DFT results

formula  symmetry  system  lab value  method  remark  result
W3GaC2  #194  at 16 GPa  -  DFT-r2SCAN  -  unit-cell parameter a 3.013 Å; c-axis length 17.93 Å; mass density 15.20 g/cc; mean NN distance 2.199 Å; shortest center-to-vertex distance in the C coordination polyhedron 2.086 Å; maximum distance from C to its first-shell neighbors 2.158 Å
Mo3S4Te2  P3m1  -  -  r2SCAN+D3(BJ)  -  unit-cell parameter a 3.279 Å; c-axis length 20.02 Å; mass density 5.981 g/cc; mean NN distance 2.513 Å; shortest center-to-vertex distance in the Mo coordination polyhedron 2.427 Å; maximum distance from Mo to its first-shell neighbors 2.684 Å
IrNiCu2Ag3  #8  -  -  DFT-r2SCAN  -  unit-cell parameter a 9.366 Å; b-axis lattice constant 2.697 Å; c-axis length 7.867 Å; mass density 11.73 g/cc; mean NN distance 2.571 Å; β angle of the conventional unit cell 90.94 deg
Ru2AgCu3  Amm2  +3% uniaxial strain along [001]  -  DFT-r2SCAN  -  unit-cell parameter a 4.397 Å; b-axis lattice constant 2.492 Å; c-axis length 14.81 Å; mass density 10.25 g/cc; mean NN distance 2.492 Å; shortest center-to-vertex distance in the Cu coordination polyhedron 2.492 Å
MnAl2TiO6  #146  +0.5% biaxial strain in the (0001) plane  -  DFT-HSE06  not the ground state  unit-cell parameter a 4.994 Å; c-axis length 13.25 Å; mass density 4.399 g/cc; mean NN distance 1.903 Å; shortest center-to-vertex distance in the O coordination polyhedron 1.855 Å; maximum distance from O to its first-shell neighbors 2.322 Å
Zr2HfPdSi4  #6  +1.2% uniaxial strain along [100]  -  DFT-r2SCAN  -  unit-cell parameter a 5.218 Å; b-axis lattice constant 3.721 Å; c-axis length 7.091 Å; mass density 6.995 g/cc; mean NN distance 2.543 Å; shortest center-to-vertex distance in the Zr coordination polyhedron 2.695 Å
tetragonal TlInTe2  -  -  a = 8.494 Å  DFT-r2SCAN  -  unit-cell parameter a 8.658 Å; c-axis length 7.281 Å; mass density 6.990 g/cc; mean NN distance 3.035 Å
CaB4O7  Cmcm  +3.6% biaxial strain in the (001) plane  -  DFT-r2SCAN  -  unit-cell parameter a 11.44 Å; b-axis lattice constant 7.170 Å; c-axis length 5.106 Å; mass density 3.099 g/cc; mean NN distance 1.516 Å; shortest center-to-vertex distance in the B coordination polyhedron 1.385 Å